Computed values

Cs2SeBr6 in Fm-3m (+0.5% biaxial strain in the (001) plane) was studied in HSE06@PBE, where its computed band gap equals 2.58 eV. Within DFT (LDA), AlB2P3 in Cmc2_1, no. 36 (at 16 GPa) is found to have a mean density of states in a window of roughly ±0.4 eV centred on EF of 0.064 states/eV per atom. Within PET-MAD-S 1.6 (machine-learned potential), ordered Hf0.5Zr0.5N in P-6m2, no. 187 (+3% biaxial strain in the (11-20) plane) is found to have a cell volume per atom of 12.3 Å^3/atom. ordered In0.5Ga0.375Al0.125N in P-4, no. 81 (+3% biaxial strain in the (001) plane, other dimensions held) was studied in GFN1-xTB (tight binding), where its strain energy per atom equals 15.09 meV per atom and its average in-plane stress (tensile positive) equals 5.110 GPa. ScAlO3 in R32 (at 8 GPa) was studied in GW (G₀W₀@PBE), where its computed band gap equals 7.08 eV. Within DFT (LDA), a sheet of PbO is found to have an E_vac − E_VBM of 5.04 eV. TaTi2VSi4 in Pmm2, no. 25 (at 4 GPa) was studied in PET-MAD-S 1.6 (machine-learned potential), where its cell volume per atom equals 14.1 Å^3/atom. Within SevenNet-l3i5 (machine-learned potential), Ge4Si3C in P3m1, no. 156 is found to have a cell volume per atom of 19.4 Å^3/atom. Within DFT (PBE), a 2D slab of MoSTe (-1% biaxial strain in its plane) is found to have a computed lowest direct bandgap of 1.509 eV. PtCuAl3 in P3m1 was studied in DFT (PBE), where its mean density of states in a window of roughly ±0.2 eV centred on EF equals 0.201 states/eV per atom, its VRH shear modulus G equals 69.76 GPa, its Young's modulus E in the Hill approximation equals 176.3 GPa, its elastic constant C11 equals 204.5 GPa, its elastic constant C12 equals 85.37 GPa and its elastic constant C13 equals 63.33 GPa. Within GFN1-xTB (tight binding), ordered Si0.5Ge0.5 in Pmma, no. 51 (at 6 GPa) is found to have a cell volume per atom of 21.7 Å^3/atom. Within DFT (PBE), Pb2HfSnO6 in Fm-3m, no. 225 is found to have a density of 9.482 g cm⁻³, an average nearest-neighbour interatomic distance of 2.237 Å, a lattice constant a of 8.271 Å and an average of the 6 shortest interatomic distances from the Hf site of 2.071 Å. HfSi2C2Sn in P3m1, no. 156 was studied in DFT (PBEsol), where its cell volume per atom equals 14.8 Å^3/atom. Within MS2, Ag2V3S6Te in P-62m (-1.2% uniaxial strain along [1-100]) is found to have a computed band gap of 0.00 eV. Within MACE-MPA-0 (machine-learned potential), ScGa2BN4 in P3m1, no. 156 is found to have a cell volume per atom of 10.9 Å^3/atom. Mg2CdBiCl3 in P4/mmm, no. 123 was studied in DFT (PBE), where its elastic constant C44 equals 17.44 GPa. Within DFT (PBE), 8H-SiC in P63mc is found to have an electron effective mass of 0.38 m_e. In experiments on SiC (alpha, wurtzite, P63mc), the electron mass is 0.6 m_e (300 K). Mg2CdZn3Se6 in P3m1, no. 156 (-0.5% biaxial strain in the (11-20) plane) was studied in DFT (PBEsol), where its lattice constant a equals 4.084 Å, its c lattice constant equals 20.16 Å, its density equals 4.717 g cm⁻³, its average nearest-neighbour interatomic distance equals 2.479 Å, its shortest Zn nearest-neighbour distance equals 2.433 Å and its d_max from Zn to its first coordination shell equals 2.482 Å. In in P63/mmc was studied in DFT (LDA), where its cell volume per atom equals 24.6 Å^3/atom. Experiment gives In (I4/mmm) a volume of 26.02 Å³/atom (diffraction). rutile-type CoF2 (-1.2% biaxial strain in the (001) plane) was studied in PBEsol+U, where its cell volume per atom equals 11.5 Å^3/atom. Measurements on unstrained CoF2 (P42/mnm) find a volume of 11.68 Å³/atom (293 K, diffraction). Within DFT (r2SCAN), CaZn2 in P6/mmm, no. 191 (-1% biaxial strain in the (0001) plane) (remark: doubtful) is found to have a strain energy per atom of 1.068 meV per atom. Within DFT (PBEsol), LiPd2FeO4 in C2/m, no. 12 (+2% biaxial strain in the (010) plane) is found to have a net spin moment of 0.28 Bohr magnetons per atom. Within MACE-MPA-0 (machine-learned potential), ZnS in P3m1 (-2.4% biaxial strain in the (0001) plane) is found to have a cell volume per atom of 19.5 Å^3/atom. In experiments on unstrained ZnS (P63mc), the volume is 19.81 Å³/atom (diffraction). Within MACE-MPA-0 (machine-learned potential), Ba2SrZr3O9 in Pmm2, no. 25 is found to have a cell volume per atom of 15.2 Å^3/atom.